We ran DFT-r2SCAN on the tetragonal MgPtNbO6(001) surface (P42nm) (top layer a half layer of MgO2, then NbO2 and, on the other side, top layer a half layer of MgO2, then PtO2) and found that its mean surface energy γ is 1.59 J/m² and its mean direction-averaged surface stress (tensile positive) is 0.9 N/m.
When rhombohedral AgBiSe2 (R-3m) is calculated with DFT-r2SCAN, the mean atomic volume is 25 A^3/atom. Experimentally, it has a volume of 24.77 Å³/atom (diffraction).
We ran r²SCAN+rVV10 with HSE06 band edges on Ga on the Ge site (Ga_Ge) in rhombohedral ordered GeTe0.5Se0.5 (R3m) (Wyckoff 3a (0, 0, 0.17), at the chemical potential limit that most favors the defect) and found that its defect formation energy at mid-gap is 0.59 eV.
When the rhombohedral As2Te2Se(0001) surface (R-3m) (top layer Te, then As, from the bulk band edges) is calculated with DFT-HSE06, the ionization energy is 4.9 eV.
We ran DFT-r2SCAN on the tetragonal NdRhSi3(100) surface (I4mm) (top layer NdRhSi3, then NdRhSi3) and found that its specific surface energy is 1.2 J/m².
We ran PBE0 on the N–Si complex (N_O–Si_Zr) in m-ZrO2 and found that its complex binding energy ((N_O-Si_Zr)^{2+} formed from N_O^{2+} + Si_Zr^{0}, > 0 is attractive) is 1.77 eV and its complex binding energy ((N_O-Si_Zr)^{-} formed from N_O^{-} + Si_Zr^{0}, > 0 is attractive) is 0.44 eV.
We ran r²SCAN+U on a random alloy of Ca0.125La0.875VO3 (Pnma) and found that its average magnitude of the local V spin moment (atomic spheres) is 1.39 μ_B.
We ran r²SCAN+rVV10 on a neutral missing Sb atom (v_Sb) in rhombohedral BiSb3Te6 (R3m) (Wyckoff position 3a at (0, 0, 0.5), Sb-rich limit) and found that its formation energy is 0.8 eV.
We ran DFT-r2SCAN on a random substitutional alloy of V1−xCrx (x = 0.25) (Im-3m) and found that its alloy mixing energy E_mix is 27.5 meV per atom, its regular solution parameter Ω is 0.147 eV per shared site, its crystal density is 6.57 g/cm^3 and its (V − V_Vegard)/V_Vegard is -1.9 %.
When a missing Li atom (v_Li) in monoclinic Li2In2SiSe6 (Cc) (Wyckoff 4a (0, 0.1, 0), at the chemical potential limit that most favors the defect) is calculated with r²SCAN+rVV10 with HSE06 band edges (remark: further charges may be stable), the ΔEf(q = 0) with the Fermi energy at the VBM is 0.94 eV and the ΔEf(q = -1) with the Fermi energy at the VBM is 1.55 eV.
We ran DFT-r2SCAN on a neutral Bi vacancy in Bi3SbO7 (P-1) (site 2i at 0.26 0.5 0.88, Bi-rich) and found that its defect formation energy without geometry optimisation is 7.70 eV and its change in total magnetic moment is 1 μ_B.
When the grossite CaAl4O7(001) surface (top layer 2 O, then O, from the bulk band edges) is calculated with DFT-r2SCAN, the electron affinity is 3.2 eV.
We ran r²SCAN with HSE06 band edges on S on F's site in CaF2 (Pnma) (site 4c at 0.48 0.25 0.84) (remark: further charges may be stable) and found that its (3+/2+) level relative to the valence band maximum is 2.40 eV, its (3+/2+) level's depth below the conduction band minimum is 7.61 eV, its (2+/+) level relative to the valence band maximum is 2.61 eV, its (2+/+) level's depth below the conduction band minimum is 7.41 eV, its (+/0) level relative to the valence band maximum is 3.39 eV and its (+/0) level's depth below the conduction band minimum is 6.63 eV.
When interstitial Ti in TiS2 (R-3m) is calculated with r²SCAN+rVV10 with HSE06 band edges (remark: further charges may be stable), the (+/0) level relative to the valence band maximum is 0.65 eV and the (+/0) level's depth below the conduction band minimum is 0.00 eV.
When the orthorhombic ScMnSi2(001) surface (Pbam) (top layer 4 Si, then 2 Si and, on the other side, top layer 2 Si, then Sc2Mn3) is calculated with DFT-r2SCAN, the mean surface energy γ is 1.70 J/m² and the mean direction-averaged surface stress (tensile positive) is -0.6 N/m.
We ran DFT-r2SCAN on the orthorhombic CaIrZn2(010) surface (Cmcm) (top layer Ca, then 2 Zn) and found that its outward displacement of the outermost Ca atoms relative to the slab centre is -0.13 angstrom.
We ran r²SCAN+rVV10 with HSE06 band edges on As on Te's site in GaGeTe (R-3m) (in the growth that favours it most) and found that its ΔEf(q = 0) with the Fermi energy at the VBM is 0.64 eV and its ΔEf(q = -1) with the Fermi energy at the VBM is 0.66 eV.
When the hexagonal Sc3O(0001) surface (P63/mcm) (top layer 3 Sc, then O) is calculated with DFT-r2SCAN, the workfunction is 3.9 eV.
We ran DFT-HSE06 on C on O's site next to Ge on In's site in bixbyite In2O3 (Ia-3) (remark: the host may rearrange around C_O–Ge_In(+7); C_O–Ge_In(+7) may not be converged; shallow levels aren't counted) and found that its most positive stable net charge is 7 e.
We ran r²SCAN with HSE06 band edges on a missing W atom (v_W) in rhombohedral ScWN3 (R3c) (remark: further charges may be stable) and found that its (2+/6-) level relative to the valence band maximum is 1.82 eV and its (2+/6-) level's depth below the conduction band minimum is 0.62 eV.
When the orthorhombic Ba5P4(100) surface (Pnma) (top layer 2 Ba, then 2 Ba and P, from the bulk band edges) is calculated with DFT-HSE06, the ionization energy is 2.3 eV.
We ran r²SCAN+rVV10 with HSE06 band edges on a missing Zn atom (v_Zn) in tetragonal ordered Mg0.5Zn0.5Te (P-4m2) (under the most favorable growth conditions for the defect) (remark: further charges may be stable) and found that its defect formation energy at mid-gap is 1.07 eV.
We ran DFT-HSE06 on the orthorhombic CuAlTeSe(101) surface (I212121) (top layer Cu, then Te, from the bulk band edges) and found that its electron affinity is 3.7 eV.
We ran r²SCAN with HSE06 band edges on Cu vacancy in wurtzite-stannite Cu2HgGeS4 (Pmn21) and found that its (0/-) level relative to the valence band maximum is 0.05 eV and its (0/-) level's depth below the conduction band minimum is 1.13 eV.
We ran r²SCAN with HSE06 band edges on interstitial O in Sr2RhTaO6 (I4/m) (remark: further charges may be stable) and found that its ZPL for capture of a valence-band hole (initial charge state -1) is 1.61 eV, its reorganization energy for hole capture by the q = -1 defect is 1.00 eV, its Eem (radiative h⁺ capture, initial charge -1) is 0.60 eV and its emission FWHM at room temperature for hole capture in charge state -1 is 0.55 eV.
We ran DFT-r2SCAN on the (100) surface of Pt2CuAl (P4/mmm) (ending in PtAl over PtCu and, on the other side, ending in PtCu over PtAl) and found that its mean surface energy γ is 2.12 J/m² and its mean direction-averaged surface stress (tensile positive) is 2.3 N/m.
When the hexagonal Zr5Al3(0001) surface (P63/mcm) (top layer a half layer of Zr, then Zr3Al3) is calculated with DFT-r2SCAN, the tensile surface stress τ averaged over in-plane directions is 1.2 N/m.
When C on the O site (C_O) in triclinic RbZn2(HPO4)(PO4) (P-1) (atomic position 2i: 0.43, 0.7, 0.55) is calculated with DFT-HSE06, the (-/2-) level relative to the valence band maximum is 4.71 eV and the (-/2-) level's depth below the conduction band minimum is 1.25 eV.
When the monoclinic Ag2CdSiTeS3(110) surface (Cm) (top layer a half layer of Te, then Cd, from the bulk band edges) is calculated with DFT-HSE06, the ionization energy is 5.6 eV.
When triclinic C18H20Cu2I2N2O4S2 (P-1) is calculated with r²SCAN+rVV10, the mean atomic volume is 11 A^3/atom.
We ran DFT-r2SCAN on the orthorhombic Cu2ZnSnSe2S2(100) surface (Fmm2) (top layer Cu2S2, then ZnSnSe2, from the bulk band edges) and found that its ionization energy is 5.5 eV.
When the (010) surface of Ag2SO3 (P21/c) (ending in Ag over Ag and O, from the bulk band edges) is calculated with DFT-r2SCAN, the ionization energy is 5.1 eV.